[DFT-PBE] CdZnTe2 (R3m) (remark: doubtful: it includes the strain energy of another functional's geometry): heat of formation = -0.4 eV atom⁻¹
[Stillinger-Weber (force field)] MoWSe4, atomically thin sheet, in-plane uniaxial ε = +1.5%, ⊥ shortest lattice translation: strain energy = 2.479 meV atom⁻¹, uniaxial membrane stress (negative in compression) = 1.679 N/m
[DFT-PBEsol] SnSiSe4 (C2, #5): lattice constant a = 5.781 angstrom, b = 11.76 angstrom, c-axis lattice parameter = 10.84 angstrom, density ρ = 4.191 g/cm³, mean nearest-neighbour (NN) spacing = 2.354 angstrom, cell angle beta (conventional cell) = 95.44 °
[DFT-PBEsol] rock-salt YN (Fm-3m, #225): volume = 14 Å3/atom [measured: volume 14.50 Å³/atom (diffraction)]